Simulation summary

According to r2SCAN+rVV10, TlTa$_4$Hf$_{16}$C$_{16}$Sb$_8$ [R3m, #160] has a mass per unit volume of 10.71 g/cm^3, an E$_{compound}$ − E$_{competing}$ phases of 37 meV/atom, an E$_{coh}$ of 7.26 eV atom⁻¹ and a density of states at the Fermi level of 0.30 per eV per atom.
At the r2SCAN level, full-Heusler TaCo$_2$Si shows a maximum local magnetic moment of 1.41 μ_B, a spontaneous magnetization of 0.68 T, an unsigned degree of spin polarisation at E$_F$ of 65 % and a ferromagnetic stabilization energy relative to the lowest competing magnetic order of 7 meV per magnetic atom.
At the r2SCAN+rVV10 level, the (10-11) face of trisodium arsenide [P6$_3$/mmc, #194] shows a γ$_{surf}$ of 0.48 J/m2.
At the r2SCAN+rVV10 level, the (100) face of LiVO$_4$H$_2$ [C2, #5] shows a valence band maximum below the vacuum level of 7.44 eV.
At the r2SCAN+U level, V2SiO4 [Fd-3m] shows a volume of 10.0 A^3/atom.
According to r2SCAN, AuNi$_3$N [P6$_3$/mmc, #194] has an incompressibility of 194 GPa.
At the r2SCAN level, Rh$_6$FeMg$_4$P$_6$ [Im-3m, #229] shows a ΔE$_f$ of -0.76 eV atom⁻¹.
According to r2SCAN, Ti$_8$In$_2$N$_9$ [R-3m, #166] has a mass per unit volume of 5.84 g/cm^3, an E$_{compound}$ − E$_{competing}$ phases of 46 meV/atom, an E$_{coh}$ of 6.12 eV atom⁻¹ and a density of states at the Fermi level of 0.34 per eV per atom.
At the r2SCAN level, GaCoY [Pnma, #62] shows a volume of 18.2 A^3/atom.
According to PBEsol against the same structure relaxed again, rock-salt ScS [Fm-3m] (compare: structure) has a PBEsol energy relative to the lower-energy structure in its trial report of 19 meV/atom.
At the r2SCAN level, Cs8Zr4Ti12O35Te [P1] shows a net magnetic moment μ of 0.00 Bohr magnetons per atom.
According to r2SCAN, Ac$_4$Sb$_3$F$_3$ [R-3m, #166] has a net magnetic moment μ of 0.00 Bohr magnetons per atom.
According to r2SCAN+rVV10, Mo$_2$Tl$_3$CsO$_8$ [P-3m1, #164] has a mass per unit volume of 6.26 g/cm^3, an E$_{compound}$ − E$_{competing}$ phases of 12 meV/atom and an E$_{coh}$ of 4.85 eV atom⁻¹.
At the HSE06 level, CuGdO$_2$ [R-3m, #166] shows a calculated E$_{gap}$ of 3.89 eV.
At the r2SCAN+rVV10 level, tetragonal N2 Ra1 Ti1 [I-42d] shows a ΔE$_f$ of -1.43 eV atom⁻¹.
According to HSE06, as a correction to r2SCAN+rVV10, the (110) face of zinc-blende aluminium phosphide has a HSE06-calculated ionization energy (IE) of 6.19 eV and an EA (HSE06) of 3.92 eV.
Experiment gives La2O3 (P-3m1) a bulk modulus of 102 GPa (powder, high-pressure X-ray diffraction). According to r2SCAN, lanthanum(III) oxide [R-3m, #166] has an incompressibility of 118 GPa.
According to r2SCAN+rVV10, manganese dichloride [P-3m1, #164] has an energy of exfoliation of 12.8 meV/Å².
In the lab, Ag2O (Pn-3m) shows a band gap of 1.34 eV (powder, UV-Vis diffuse reflectance). According to HSE06, Ag2O [Fd-3m] has a calculated E$_{gap}$ of 2.16 eV.
At the RPBE level, the (001) face of ZnFe$_9$ [P4/mmm, #123] (slab: large) shows a hydrogen adsorption energy calculated with the RPBE functional of -0.21 eV, a nitrogen adsorption energy calculated with the RPBE functional of -1.07 eV and a RPBE adsorption energy difference E$_{ads}$(H) − E$_{ads}$(N) of 0.85 eV.
According to HSE06, rubidium zinc chloride [Pnma, #62] has a calculated E$_{gap}$ of 5.98 eV.
According to r2SCAN+rVV10, Al$_4$MgLi$_2$Te$_8$ [P-4, #81] has a volume of 31.1 A^3/atom.
At the r2SCAN level, Al$_2$HgLi$_2$S$_5$ [C2, #5] shows a volume of 20.8 A^3/atom.
According to r2SCAN+rVV10, the (21-31) face of Ga$_{15}$CaSb$_{15}$Te [R3m, #160] (remark: may be polar) has a γ$_{surf}$ of 0.73 J/m2.